MACE-MPA-0+D3(BJ) (machine-learned potential) gives AuScO2 in R-3m an enthalpy of formation of -2.34 eV atom⁻¹.
As measured, unstrained NbB2 (P6/mmm) has a band gap of 0 eV (a metal, no gap). r2SCAN gives AlB2-type niobium diboride (ε_biax = +1.6% in the (10-10) plane, all other strains zero) a theoretical band-gap energy of 0.00 eV.
r2SCAN predicts that AlRh3 in I4/mmm has a phonon-limited in-plane resistivity ρ_ab at 300 K of 34.75 micro-ohm cm, a c-axis electron-phonon resistivity at 300 K of 41.64 micro-ohm cm, a λ_ep of 0.333 and an electron mean free path λ (300 K) of 6.014 nm.
HSE06 predicts that Cr4VTi in F-43m has a bulk modulus B of 248 GPa.
HSE06 predicts that AlCoVLi in F-43m ((001)-plane biaxial strain: -2.4%) has a frequency of the lowest Γ-point optical mode (negative values denote imaginary frequencies) of 225.3 cm⁻¹.
r2SCAN gives HgCa2O2Cl2 in C2/m (remark: doubtful) a hole effective mass (harmonic mean over directions) of 2.086 m₀.
optB86b-vdW gives SnAgMg in P63/mmc (remark: doubtful) a D(E) averaged from about 0.2 eV below to about 0.2 eV above E_F of 0.428 states/eV per atom.
LDA predicts that Bi2TlIn in I-42d has a frequency of the lowest Γ-point optical mode (negative values denote imaginary frequencies) of 13.12 cm⁻¹.
WC predicts that chromium(II) oxide in P42/mmc (remark: not the ground state) has a frequency of the lowest Γ-point optical mode (negative values denote imaginary frequencies) of 205.6 cm⁻¹.
Experimentally, NbO2 (I41/a) has a band gap of 0.88 eV. HSE06+D3(BJ) gives niobium dioxide in P63/mmc a theoretical band-gap energy of 0.00 eV.
r2SCAN gives Hg2GePbBi4 in I-4 (remark: without LO-TO splitting) an ω_max(Γ) of 174 cm⁻¹.
PBEsol gives CuRb5Sb2 in R-3m a frequency of the lowest Γ-point optical mode (negative values denote imaginary frequencies) of 32.75 cm⁻¹.
r2SCAN+SOC predicts that AuRu2Sc3 in P4/mmm has a D(E) averaged from about 0.4 eV below to about 0.4 eV above E_F of 0.389 states/eV per atom.
r2SCAN predicts that Ga2InZnSr in Imm2 has an enthalpy of formation of -0.43 eV atom⁻¹.
MS0 gives GaCuPdIr in F-43m a cell volume per atom of 13.1 A^3/atom.
PBEsol gives Ti2Sr2Ba2Te7Se in P1 (external pressure of 2 GPa) a cell volume per atom of 32.0 A^3/atom.
MS-B86bl gives CdCu2SiSTe2Se in Cm (applied [100]–[010] shear of +2.4%) a theoretical minimum vertical band gap of 0.553 eV.
HSE06 predicts that Zr2Mg3 in R-3m ((0001)-plane biaxial strain: +2%) has a theoretical band-gap energy of 0.00 eV.
HSE06 gives Ba4SeTe3 in Pmmm (external pressure of 1.5 GPa) a theoretical band-gap energy of 2.28 eV.
r2SCAN gives Ni3Sr in R-3m a bulk modulus B of 84 GPa.
r2SCAN-L predicts that Hg4CaSr in Cm has a D(E) averaged from about 0.4 eV below to about 0.4 eV above E_F of 0.555 states/eV per atom.
r2SCAN gives AuAg3Se2 in R-3c (remark: doubtful) an average ε_∞ of 12.28 and an isotropically averaged refractive index n(λ → ∞) of 3.505.
HSE06 gives AuYGe in P63mc a D(E) averaged from about 0.2 eV below to about 0.2 eV above E_F of 0.181 states/eV per atom.
HSE06 predicts that Hg3BeS4 in I-42m (remark: without LO-TO splitting) has an ω_max(Γ) of 494 cm⁻¹.